First-principles data

When CuAg3Cl4 in P-43m is calculated with PET-OMat-S (machine-learned potential) (remark: without LO-TO splitting), the maximum zone-center phonon frequency (no LO-TO splitting) is 218 1/cm.
We ran PET-OMat-S (machine-learned potential) on Sc3Ta3Cd2 in P-4m2 and found that its GH is 36.46 GPa, its polycrystalline Young's modulus (Hill) is 96.85 GPa, its second-order elastic constant C11 is 123.5 GPa, its second-order elastic constant C12 is 79.54 GPa, its second-order elastic constant C13 is 79.28 GPa and its second-order elastic constant C33 is 122.4 GPa.
We ran SevenNet-l3i5 (machine-learned potential) on Ca2AlTaO6 in I4/m (-2% uniaxial strain along [100]) and found that its strain energy is 3.200 meV atom⁻¹ and its uniaxial tensile stress (negative in compression) is -4.485 GPa.
When rutile-type CaBr2 (uniaxial [110] strain of +2%, laterally clamped) is calculated with GGA-PBEsol, the average ε∞ is 3.210 and the n_avg (long-wavelength limit, mean over directions) is 1.792.
We ran MACE-MPA-0 (machine-learned potential) on Ba2ZrTaO6 in P4/mmm and found that its E_f is -3.18 eV atom⁻¹.
We ran rigid-ion Morse (force field) on TiSi3O8 in C2/m (ε_biax = +2.25% in the (010) plane) and found that its volume is 9.1 Å³ per atom.
We ran DFT-LDA on cubic perovskite PbZrO3 (Pm-3m starting model) and found that its computed band gap Eg is 2.31 eV.
We ran PBE0 on zinc-blende CdTe (uniaxial [110] strain of +2.4%, laterally clamped) and found that its computed Eg^dir is 1.837 eV. Measurements on unstrained CdTe (cubic, F-43m) find a band gap of 1.45 eV.
When KNbCl6 in I-4m2 is calculated with optB88-vdW (remark: doubtful), the conduction-band effective mass is 1.57 m0.
We ran GGA-PBEsol on Ge3Sn in P3m1 and found that its volume is 26.0 Å³ per atom.
We ran GGA-PBE on CoNi2Cu in C2/m (ε_biax = -1% in the (001) plane) and found that its magnetic moment per atom is 0.69 Bohr magnetons per atom.
We ran rSCAN on Ni4HfZrSi4 in Cmmm and found that its N(E) within ~0.2 eV of EF is 0.497 states/eV per atom.
We ran SevenNet-0 (machine-learned potential) on zinc-blende NbN (remark: without LO-TO splitting) and found that its maximum zone-center phonon frequency (no LO-TO splitting) is 216 1/cm.
We ran GGA-PBE on HfMn in Pm-3m and found that its E_f is -0.16 eV atom⁻¹.
When CuPt-ordered GaAlAs2 (-0.75% uniaxial strain parallel to [0001]) is calculated with SevenNet-l3i5 (machine-learned potential), the lowest ω_opt(Γ) (< 0 if imaginary) is 68.87 1/cm.
We ran DFT-LDA on WO2Cl2 in Pmc21 (uniaxial [100] strain of -3%, laterally clamped) (remark: doubtful) and found that its conduction-band effective mass is 0.64 m0.
When InGa2N2As in I-4m2 is calculated with PBE+D3(BJ), the N(E) within ~0.2 eV of EF is 0.129 states/eV per atom.
When Cd3V2O8 in Pmc21 is calculated with r²SCAN, the magnetic moment per atom is 0.00 Bohr magnetons per atom.
When Pb2SSe in R-3m is calculated with GGA-PBE (remark: doubtful: it includes the strain energy of another functional's geometry), the energy per atom referenced to the Amm2 structure is -62.04 meV atom⁻¹.
We ran GGA-PBEsol on SrPbZrTiO6 in P4mm and found that its volume is 13.2 Å³ per atom.
We ran GGA-PBE on Al3P2As in P3m1 (-3.6% uniaxial strain parallel to [0001]) and found that its lowest ω_opt(Γ) (< 0 if imaginary) is 75.41 1/cm, its average ε∞ is 8.532, its n_avg (long-wavelength limit, mean over directions) is 2.921 and its extraordinary minus ordinary refractive index is -0.050.
When RbCa4AsO3 in P-6m2 is calculated with MACE-MPA-0 (machine-learned potential), the second-order elastic constant C44 is 6.82 GPa, the polycrystalline Poisson's ratio ν (Hill average) is 0.331, the polycrystalline P-wave velocity is 4.234 km s⁻¹, the transverse sound velocity vt of the polycrystalline aggregate is 2.129 km s⁻¹ and the ΘD (elastic) is 243.3 K.
We ran GGA-PBE on wurtzite InP in P63mc and found that its unit cell dimension a is 4.206 Å, its cell parameter along the c axis is 6.902 Å, its density ρ is 4.578 g/cm3, its average distance from each atom to its closest neighbor is 2.578 Å and its shortest In–X distance (X any atom) is 2.578 Å. In the lab, InP (F-43m) shows a density of 4.8 g/cm³ (given as specific gravity). In the lab, InP (P63mc) shows a = 4.142, c = 6.801 Å (nanostructure, X-ray diffraction).
When LaAgCu in P-6m2 is calculated with GGA-PBE, the E_f is -0.24 eV atom⁻¹.